BaLaCuTeS2 (Cmcm)
functional: r2SCAN+rVV10
remark: without LO-TO splitting
highest zone-center phonon frequency: 266 cm-1

Gd5As2O10I (C2/m), for T = 600 K
functional: r2SCAN
median free path (heat carriers): 4.7 nm
median speed (heat carriers): 2.3 km/s
median lifetime (heat carriers): 2.3 ps

YMgZn intermetallic (P-62m)
functional: r2SCAN
phonon energy below which half of the resistivity at 77 K lies: 11 meV

strontium aluminum arsenide Sr3Al2As4 (C2/c), for T = 300 K
functional: r2SCAN+rVV10
cubic forces at classical thermal displacements percent of harmonic: 19
four phonon percent of heat carrying phonons scattering: 10
tunnelling percent of conductivity: 9

ordered Hg0.25Zn0.75Se (Pmn21)
functional: r2SCAN+SOC
undoped Seebeck coefficient with scattering by density of states (600 K): -895 μV/K
undoped Seebeck coefficient with scattering by density of states (900 K): -593 μV/K

Ti2Bi (I4/mmm)
functional: r2SCAN
rms displacement along one axis at 0 K (Ti): 0.046 Å
rms displacement along one axis at 0 K (Bi): 0.032 Å

A15 Mo3Os (Pm-3n)
functional: PBEsol+SOC
highest phonon energy: 36 meV

BaVO3Cl (Pnma)
functional: r2SCAN
energy above hull: 0.0 meV/atom
cohesive energy: 5.64 eV/atom
density: 4.41 g/cm³

cubic AlF3, holes
functional: HSE06+SOC
highest power factor over relaxation time (300 K): 41 ×10¹⁰ W/(m K² s)
highest power factor over relaxation time (600 K): 65 ×10¹⁰ W/(m K² s)
highest power factor over relaxation time (900 K): 80 ×10¹⁰ W/(m K² s)

lanthanum gallium oxide La4Ga6O15 (Ima2)
functional: r2SCAN
volume: 13.6 Å³/atom
experimental value: volume 13.54 Å³/atom (293 K, diffraction)

strontium tin oxide SrSn2O3 (Pcca), holes
functional: HSE06+SOC
Seebeck coefficient at 600 K (doping 1e+18 per cm³): 698 μV/K
Seebeck coefficient at 600 K (doping 1e+19 per cm³): 500 μV/K
Seebeck coefficient at 600 K (doping 1e+20 per cm³): 307 μV/K
Seebeck coefficient at 600 K (doping 1e+21 per cm³): 139 μV/K

BiIn2Se4I (Pnma), for T = 300 K
functional: r2SCAN+rVV10
cubic forces at classical thermal displacements percent of harmonic: 19
four phonon percent of heat carrying phonons scattering: 15
tunnelling percent of conductivity: 20

tantalum oxide TaO (Pm-3m)
functional: r2SCAN
remark: without LO-TO splitting
highest zone-center phonon frequency: 519 cm-1

Ca4Sb2Te (I-42d)
functional: r2SCAN+rVV10 and r2SCAN
remark: signs depend on the cell's orientation
piezoelectric stress coefficient (e14): 0.19 C/m²
piezoelectric stress coefficient (e36): 0.24 C/m²

half-Heusler HfCoBi
functional: HSE06
electronic permittivity: 16.7
refractive index: 4.09
birefringence: 0.000
reflectance below the gap: 0.368
electronic polarisability: 11.7 Å³ per formula unit

In2TeS4 (I4/m), at 600 K
functional: r2SCAN+rVV10
lattice thermal conductivity: 2.0 W/(m K)
isotopically pure lattice thermal conductivity: 2.0 W/(m K)
lattice thermal conductivity in 100 nm grains: 1.5 W/(m K)
lattice thermal diffusivity: 1.2 mm²/s
isochoric heat capacity: 1.59 MJ/(m³ K)
heat capacity weighted anharmonic linewidth percent of frequency: 6.6

MnGeO4 (Cmmm)
functional: HSE06
electronic permittivity: 5.85
refractive index: 2.42
birefringence: 0.366
reflectance below the gap: 0.172
electronic polarisability: 8.23 Å³ per formula unit

BaAs2P (C2/m), holes
functional: HSE06+SOC
Seebeck coefficient at 600 K (doping 1e+18 per cm³): 561 μV/K
Seebeck coefficient at 600 K (doping 1e+19 per cm³): 364 μV/K
Seebeck coefficient at 600 K (doping 1e+20 per cm³): 179 μV/K
Seebeck coefficient at 600 K (doping 1e+21 per cm³): 76 μV/K

AgMg2GaSe4 (I-42m), electrons
functional: HSE06+SOC
Seebeck coefficient at 900 K (doping 1e+18 per cm³): -418 μV/K
Seebeck coefficient at 900 K (doping 1e+19 per cm³): -227 μV/K
Seebeck coefficient at 900 K (doping 1e+20 per cm³): -82 μV/K

Ca4AsNSe (I4mm)
functional: r2SCAN+SOC
undoped Seebeck coefficient (600 K): -299 μV/K
undoped Seebeck coefficient (900 K): -215 μV/K

Sr2SnTe2S2 (P21/m), free carriers (electrons)
functional: HSE06+SOC
Seebeck coefficient at 600 K (doping 1e+18 per cm³): -512 μV/K
Seebeck coefficient at 600 K (doping 1e+19 per cm³): -316 μV/K
Seebeck coefficient at 600 K (doping 1e+20 per cm³): -141 μV/K
Seebeck coefficient at 600 K (doping 1e+21 per cm³): -51 μV/K

NbOI2 (C2), at 600 K
functional: r2SCAN+rVV10
lattice thermal conductivity: 4.8 W/(m K)
isotopically pure lattice thermal conductivity: 4.8 W/(m K)
lattice thermal conductivity in 100 nm grains: 4.0 W/(m K)
lattice thermal diffusivity: 3.3 mm²/s
isochoric heat capacity: 1.48 MJ/(m³ K)
heat capacity weighted anharmonic linewidth percent of frequency: 3.6

ilmenite-type CuVO3 (R-3)
functional: r2SCAN+SOC
remark: The undoped crystal's own electrons and holes change the coefficient by 10 μV/K or more up to 10¹⁹ per cm³ at 600 K and up to 10²⁰ at 900 K, and the second set's often at heavier doping and lower temperature too. Those values, of which some even have their sign reversed, hang on the gap, and on giving electrons and holes the same relaxation time. r2SCAN usually makes a gap too narrow. HSE06 gives these bands a gap of 1.43 eV
undoped Seebeck coefficient (600 K): -160 μV/K
undoped Seebeck coefficient (900 K): -106 μV/K

sodium platinum fluoride Na2PtF6 (P321)
functional: r2SCAN
remark: signs depend on the cell's orientation
Pockels coefficient (r41): -0.64 pm/V
Pockels coefficient (r11): 0.12 pm/V